Simulation summary

GaAl₂N₃ (Cc) by r²SCAN => calculated band gap 3.87 eV; vs measured: GaAl2N3 (alloy, P63mc): band gap = 4.87 eV (film, optical transmittance and reflectance)
In₆PSb₅ (100) surface (C2), 13.6 Å film by LDA => electron affinity 4.23 eV
BaNi₂Al₉ (P6/mmm), substitutional tin on the aluminum site (Sn_Al) (2-fold site), 1 in 18 by LDA => density of states within about 0.4 eV of the Fermi level 0.387 states/eV per atom
tetragonal palladous oxide (P4₂/mmc), neutral hydrogen interstitial defect (Hᵢ), 32-atom cell by r²SCAN => largest shift of a host atom 0.097 Å